Computed values

Within DFT (PBEsol), rock-salt TaC (space group Fm-3m) is found to have a lattice constant a of 4.440 Å, a density of 14.65 g/cm³ and a mean distance to the nearest neighbour of 2.220 Å. As measured, it has a = 4.455 Å and a density of 14.5 g/cm³ (cubic, 293 K).
Within DFT (PBEsol), ScAlN$_2$ (space group #166) is found to have a lattice constant a of 3.032 Å, a lattice constant c of 14.68 Å, a density of 4.261 g/cm³ and a mean distance to the nearest neighbour of 2.111 Å.
Within DFT (PBEsol), ZnCu (space group #166) is found to have a lattice constant a of 4.118 Å, a lattice constant c of 5.049 Å, a density of 8.661 g/cm³, a mean distance to the nearest neighbour of 2.522 Å and a mean distance from Zn to its 8 nearest neighbours of 2.523 Å. When ZnCu (zhanghengite, Pm-3m) is measured, the density is 8.32 g/cm³ (calculated from X-ray cell).
Within r2SCAN meta-GGA, beta-NaN$_3$ (started as R-3m) is found to have a lattice constant a of 3.587 Å, a lattice constant c of 15.27 Å, a density of 1.903 g/cm³, a mean distance to the nearest neighbour of 1.505 Å and a shortest distance from Na to another atom of 2.481 Å. In the lab, NaN3 (R-3m) shows a = 3.646, c = 15.214 Å (F5_1, trigonal) and a density of 1.846 g/cm³ (F5_1, trigonal).
PtCu3 (space group Pm-3m) was studied in DFT (PBEsol), where its lattice constant a equals 3.667 Å, its density equals 12.99 g/cm³, its mean distance to the nearest neighbour equals 2.593 Å, its shortest distance from Pt to its first shell of neighbours equals 2.593 Å and its longest distance from Pt to its first shell of neighbours equals 2.593 Å. Experiment gives it a = 3.68 Å (cP4).
Within DFT (PBEsol), scheelite-type CaMoO$_4$ (space group #88) is found to have a lattice constant a of 5.210 Å, a lattice constant c of 11.31 Å, a density of 4.329 g/cm³ and a mean distance to the nearest neighbour of 1.887 Å. As measured, it has a = 5.23, c = 11.44 Å and a density of 4.255 g/cm³ (single crystal, 298 K).
Ag2In (space group R-3m) was studied in DFT (PBEsol), where its lattice constant a equals 3.060 Å, its lattice constant c equals 20.79 Å, its density equals 9.772 g/cm³ and its mean distance to the nearest neighbour equals 2.874 Å.
Within DFT (PBEsol), AlNbC$_2$ (space group #166) is found to have a lattice constant a of 3.104 Å, a lattice constant c of 14.86 Å, a density of 5.779 g/cm³ and a mean distance to the nearest neighbour of 2.172 Å.
Within DFT (PBEsol), MgO (space group Fm-3m) (at 6 GPa) is found to have a lattice constant a of 4.167 Å, a density of 3.700 g/cm³, a mean distance to the nearest neighbour of 2.083 Å, a shortest distance from Mg to its first shell of neighbours of 2.083 Å, a longest distance from Mg to its first shell of neighbours of 2.083 Å and a change in volume of -3.480 %. Experiment gives MgO (Fm-3m) at ambient pressure a density of 3.584 g/cm³ (X-ray diffraction). Experiment gives MgO (rock salt, Fm-3m) at ambient pressure a = 4.213 Å (powder XRD).
Within DFT (PBEsol), ε-ZrH$_2$ (space group #139) (at 10 GPa) is found to have a lattice constant a of 3.467 Å, a lattice constant c of 4.179 Å, a density of 6.162 g/cm³, a mean distance to the nearest neighbour of 2.024 Å, a shortest distance from Zr to its first shell of neighbours of 2.024 Å and a longest distance from Zr to its first shell of neighbours of 2.024 Å. Experimentally, ZrH2 (I4/mmm) at ambient pressure has a density of 5.61 g/cm³ (298 K). Experimentally, ZrH2 (tetragonal, I4/mmm) at ambient pressure has a = 3.52, c = 4.45 Å.
Li$_2$AuGe (space group #216) was studied in r2SCAN meta-GGA, where its lattice constant a equals 6.170 Å, its density equals 8.014 g/cm³ and its mean distance to the nearest neighbour equals 2.672 Å. Experimentally, it has a = 6.17 Å (diffraction).
rutile MgF$_2$ (space group #136) was studied in DFT (PBEsol), where its lattice constant a equals 4.626 Å, its lattice constant c equals 3.055 Å, its density equals 3.165 g/cm³, its mean distance to the nearest neighbour equals 1.984 Å and its mean distance from F to its 3 nearest neighbours equals 1.993 Å. Experimentally, it has a = 4.623, c = 3.052 Å (rutile, single crystal, 298 K, single-crystal X-ray diffraction) and a density of 3.18 g/cm³ (sellaite).
CsAu (space group Pm-3m) was studied in DFT (PBEsol), where its lattice constant a equals 4.148 Å, its density equals 7.676 g/cm³, its mean distance to the nearest neighbour equals 3.592 Å, its shortest distance from Cs to its first shell of neighbours equals 3.592 Å and its longest distance from Cs to its first shell of neighbours equals 3.592 Å. As measured, it has a = 4.258 Å (single crystal, single-crystal structure refinement) and a density of 7.065 g/cm³ (CsCl type).
Ta$_2$TiC$_3$ (space group #164) was studied in DFT (PBEsol), where its lattice constant a equals 3.113 Å, its lattice constant c equals 7.591 Å, its density equals 11.62 g/cm³ and its mean distance to the nearest neighbour equals 2.192 Å.
alpha-Sc (-3% uniaxial strain along [0001]) was studied in DFT (PBEsol), where its lattice constant a equals 3.297 Å, its lattice constant c equals 4.929 Å, its density equals 3.217 g/cm³, its mean distance to the nearest neighbour equals 3.114 Å, its shortest distance from Sc to its first shell of neighbours equals 3.114 Å and its longest distance from Sc to its first shell of neighbours equals 3.297 Å. In the lab, unstrained Sc (hexagonal, P63/mmc) shows a = 3.31 Å. In the lab, unstrained Sc (α, P63/mmc) shows a density of 2.989 g/cm³ (273 K).
Within DFT (PBEsol), rock-salt ScS (at 5 GPa) is found to have a lattice constant a of 5.074 Å, a density of 3.915 g/cm³, a mean distance to the nearest neighbour of 2.537 Å, a shortest distance from S to its first shell of neighbours of 2.537 Å, a longest distance from S to its first shell of neighbours of 2.537 Å and a change in volume of -4.053 %. When ScS (NaCl type, Fm-3m) at ambient pressure is measured, a = 5.192 Å and the density is 3.66 g/cm³ (298 K).
Ti$_2$NbRu$_3$ (space group #123) was studied in DFT (PBEsol), where its lattice constant a equals 3.060 Å, its lattice constant c equals 9.327 Å, its density equals 9.355 g/cm³ and its mean distance to the nearest neighbour equals 2.646 Å.
Within DFT (PBEsol), Ni3S2 (space group R32) is found to have a lattice constant a of 5.634 Å, a lattice constant c of 7.006 Å, a density of 6.214 g/cm³ and a mean distance to the nearest neighbour of 2.216 Å. In the lab, it shows a = 5.73 Å (α (low temperature, hR5)) and a density of 5.82 g/cm³ (heazlewoodite, measured specific gravity, natural mineral).
wurtzite AlN (space group #186) was studied in DFT (PBEsol), where its lattice constant a equals 3.114 Å, its lattice constant c equals 4.984 Å, its density equals 3.253 g/cm³, its mean distance to the nearest neighbour equals 1.891 Å and its mean distance from Al to its 4 nearest neighbours equals 1.894 Å. Experimentally, it has a = 3.11, c = 4.98 Å (wurtzite, 298 K, ultrafine powder, X-ray diffraction) and a density of 3.26 g/cm³ (2H).
Within DFT (PBEsol), LiGaGe (space group #186) is found to have a lattice constant a of 4.171 Å, a lattice constant c of 6.736 Å, a density of 4.886 g/cm³ and a mean distance to the nearest neighbour of 2.591 Å. Measurements on it find a = 4.175, c = 6.78 Å (hexagonal) and a density of 4.84 g/cm³ (hexagonal, from lattice constants).
α-BeSO$_4$ (+1.2% biaxial strain in the (001) plane) was studied in DFT (PBEsol), where its lattice constant a equals 4.582 Å, its lattice constant c equals 6.885 Å, its density equals 2.414 g/cm³, its mean distance to the nearest neighbour equals 1.505 Å, its shortest distance from O to its first shell of neighbours equals 1.481 Å and its longest distance from O to its first shell of neighbours equals 1.624 Å. Measurements on unstrained BeSO4 (I-4) find a = 4.49, c = 6.9 Å (diffraction) and a density of 2.54 g/cm³ (298 K, X-ray density, ambient temperature, crystallographic).
Within DFT (PBEsol), cubic LaH$_2$ (at 2.5 GPa) is found to have a lattice constant a of 5.530 Å, a density of 5.534 g/cm³, a mean distance to the nearest neighbour of 2.395 Å, a shortest distance from H to its first shell of neighbours of 2.395 Å, a longest distance from H to its first shell of neighbours of 2.395 Å and a change in volume of -3.448 %. Measurements on LaH2 (fcc, Fm-3m) at ambient pressure find a = 5.66 Å (approximate value, X-ray diffraction) and a density of 5.14 g/cm³.
YPd2Sn (space group Fm-3m) was studied in DFT (PBEsol), where its lattice constant a equals 6.693 Å, its density equals 9.314 g/cm³ and its mean distance to the nearest neighbour equals 2.898 Å. When it is measured, a = 6.716 Å (polycrystal, powder X-ray diffraction).
Within DFT (PBEsol), AuGa2 (space group Fm-3m) (at 10 GPa) is found to have a lattice constant a of 5.908 Å, a density of 10.84 g/cm³, a mean distance to the nearest neighbour of 2.558 Å, a shortest distance from Au to its first shell of neighbours of 2.558 Å, a longest distance from Au to its first shell of neighbours of 2.558 Å and a change in volume of -8.509 %. In the lab, AuGa2 (C1 (fluorite or antifluorite type), Fm-3m) at ambient pressure shows a = 6.06 Å.